Computed values

Task: estimate the GGA-PBEsol result for Co2Pd2Pt (space group I4mm).
Answer: lowest optical phonon frequency at Γ (imaginary shown as negative) 85.97 cm^-1

Task: estimate the rev-vdW-DF2 result for lead(II) oxide (PbO) (space group F-43m, No. 216).
Answer: V/N 22.2 Å3/atom
When PbO (P4/nmm) is measured, the volume is 19.64 Å³/atom (2 K, diffraction).

Q: What does GGA-PBEsol give for PSSb2Sc4 (space group P4/mmm, No. 123)?
A: The N(E) within ~0.2 eV of EF is 0.280 states/eV per atom, the modulus of rigidity (Hill average) is 50.36 GPa, the E_Hill is 126.1 GPa, the C11 is 198.9 GPa, the C12 is 26.68 GPa and the C13 is 28.21 GPa.

Q: What does GGA-PBEsol give for TiPtO4 (space group Imm2)?
A: The formation energy is -1.84 eV atom⁻¹.